| Compound | Space group | Case | experiment | Functional | Remark | Ionization potential [eV] |
|---|---|---|---|---|---|---|
| In5GaTe5Se | - | sheet | - | PBE0@PBE | - | 6.19 |
| InP | - | (110) film, about 8 Å thick, with N for the outermost P | - | HSE06@PBE | - | 5.36 |
| 4H-SnS2 | P6_3mc | 2D sheet, 2 monolayers | SnS2 (P-3m1): ionisation energy = 6.44 eV (single crystal, 300 K, slight surface contamination, possible band bending, XPS) | HSE06@PBE | - | 7.27 |
| stishovite (SiO2) | P42/mnm | (001) surface, 4.0 Å film | SiO2 (amorphous): ionisation energy = 9.4 eV | DFT (LDA) | - | 7.10 |
| InGaPSb (11-20) | R3m | 4.3 Å thick | - | DFT-PBE | - | 5.20 |
| Sb2Se3 | Pnma | 2D sheet, 1 layer thick | Sb2Se3 (orthorhombic, Pbnm setting, Pnma): ionisation energy = 5.13 eV ((100) face, XPS valence band edge and secondary electron cut-off) | HSE06+D3(BJ) | - | 5.54 |
| K5Cl3Br2 (100) | Immm | 9.0 Å thick | - | DFT-PBE | - | 5.47 |
| HfSSe | P3m1 | 2D sheet, 3 monolayers | - | PBE+D3(BJ) | - | 5.69 |
| HfSn2SSe5 | Cm | sheet, 2 layers | - | HSE06@PBE | doubtful | 6.38 |
| fluorite-type SrCl2 (110) | Fm-3m | 22.0 Å thick | - | HSE06@PBE | - | 7.15 |
| WMo2S6 | Cm | 2D sheet, 2 monolayers | - | DFT (LDA) | doubtful | 5.54 |
| Bi3SbTe6 | - | sheet | - | DFT-r2SCAN | - | 5.45 |
| HfZrO4 (100) | Pmmn | 5.4 Å thick | - | HSE06@PBE | - | 6.07 |
| Cs2NaBr3 (11-20) | P-3m1 | 9.5 Å thick | - | HSE06@PBE | - | 6.38 |
| GaS | - | neutral point defect S_Ga in a sheet, 36-atom supercell | - | DFT-PBE | doubtful | 6.07 |
| rock-salt CsCl | Fm-3m | (001) surface, 10.3 Å film | CsCl (Pm-3m): ionisation energy = 7.71 eV (photoelectric threshold) | DFT-PBE | - | 5.77 |